With HSE06 hybrid DFT, we obtain for LaCd5 (space group P6/mmm) (remark: without LO-TO splitting) a highest zone-center phonon frequency of 170 cm⁻¹.
Calculations on La2B3C (space group Imm2) with HSE06 hybrid DFT (remark: without LO-TO splitting) yield a highest zone-center phonon frequency of 756 cm⁻¹.
With DFT (PBEsol), we obtain for CaSrGaSi (space group Amm2) (remark: without LO-TO splitting) a highest zone-center phonon frequency of 281 cm⁻¹.
Calculations on Zn2CdHgS3Se (space group Pm) with PET-OMAD-S (machine-learned potential) (remark: without LO-TO splitting) yield a highest zone-center phonon frequency of 312 cm⁻¹.
Calculations on CsKCd2P2 (space group P-3m1) with PET-OMat-S (machine-learned potential) (remark: without LO-TO splitting) yield a highest zone-center phonon frequency of 252 cm⁻¹.
Calculations on Rb3KS2 (space group P-4m2) with PET-OMat-S (machine-learned potential) (remark: without LO-TO splitting) yield a highest zone-center phonon frequency of 172 cm⁻¹.
Calculations on gallium(III) antimonide (space group R-3m) with r2SCAN meta-GGA (remark: without LO-TO splitting) yield a highest zone-center phonon frequency of 246 cm⁻¹. In experiments on GaSb (zinc blende, F-43m), the highest zone-centre phonon is 225.6 cm⁻¹ (Raman scattering).
With DFT (PBEsol), we obtain for AgSbSe (space group C2/m) (remark: without LO-TO splitting) a highest zone-center phonon frequency of 195 cm⁻¹.
With r2SCAN meta-GGA, we obtain for CaZrN2 (space group R-3m) (12 GPa) (remark: without LO-TO splitting) a highest zone-center phonon frequency of 655 cm⁻¹.
Calculations on ordered AlAs0.25Sb0.75 (space group P-4m2) (uniaxially strained by +2% along [100]) with DFT (PBEsol) (remark: without LO-TO splitting) yield a highest zone-center phonon frequency of 340 cm⁻¹.
Calculations on BaBiSbO6 (space group P312) with r2SCAN meta-GGA (remark: without LO-TO splitting) yield a highest zone-center phonon frequency of 639 cm⁻¹.
Calculations on Mg2Zn2S3Te (space group Cmmm) with PET-OMat-S (machine-learned potential) (remark: without LO-TO splitting) yield a highest zone-center phonon frequency of 276 cm⁻¹.
With DFT (PBEsol), we obtain for HfTaCoNi (space group Amm2) (remark: without LO-TO splitting) a highest zone-center phonon frequency of 251 cm⁻¹.
Calculations on Ba2Rh2Si3Ge3 (space group C2) (-2.25% uniaxial strain along [001], other dimensions held) with DFT (PBEsol) (remark: without LO-TO splitting) yield a highest zone-center phonon frequency of 362 cm⁻¹.
Calculations on HfTa3Rh4 (space group Cm) ((001) plane strained biaxially by +0.8%) with DFT (PBEsol) (remark: without LO-TO splitting) yield a highest zone-center phonon frequency of 208 cm⁻¹.
With DFT (PBEsol), we obtain for Sc3InAlN5 (space group Imm2) (remark: without LO-TO splitting) a highest zone-center phonon frequency of 673 cm⁻¹.
With DFT (PBEsol), we obtain for barium trisulfide (space group Aea2) (uniaxially strained by -1.2% along [010]) (remark: without LO-TO splitting) a highest zone-center phonon frequency of 470 cm⁻¹.
Calculations on rhombohedral barium bismuth oxide (space group R-3) ((11-20) plane strained biaxially by +2.25%) with r2SCAN meta-GGA (remark: doubtful: the cells may differ in a second way, such as a distortion that only some of them made, so their differences needn't come from the stated change; without LO-TO splitting) yield a highest zone-center phonon frequency of 507 cm⁻¹. Experiment gives unstrained BaBiO3 (breathing-distorted perovskite, C2/m) a highest zone-centre phonon of 565 cm⁻¹ (Raman scattering).
Calculations on RbPCl3F (space group P1) with r2SCAN meta-GGA (remark: without LO-TO splitting) yield a highest zone-center phonon frequency of 782 cm⁻¹.
With DFT (PBEsol), we obtain for LiCa2AgBr6 (space group R3) (remark: without LO-TO splitting) a highest zone-center phonon frequency of 237 cm⁻¹.
Calculations on MgTi2Mo (space group P4/mmm) with r2SCAN meta-GGA (remark: without LO-TO splitting) yield a highest zone-center phonon frequency of 294 cm⁻¹.
With r2SCAN meta-GGA, we obtain for Hf3Pt3Ge2C (space group I-4m2) (remark: without LO-TO splitting) a highest zone-center phonon frequency of 249 cm⁻¹.
Calculations on SrFeIrP2 (space group I-4m2) with HSE06 hybrid DFT (remark: without LO-TO splitting) yield a highest zone-center phonon frequency of 419 cm⁻¹.
Calculations on InGa2P3 (space group I-4m2) with r2SCAN meta-GGA (remark: without LO-TO splitting) yield a highest zone-center phonon frequency of 365 cm⁻¹.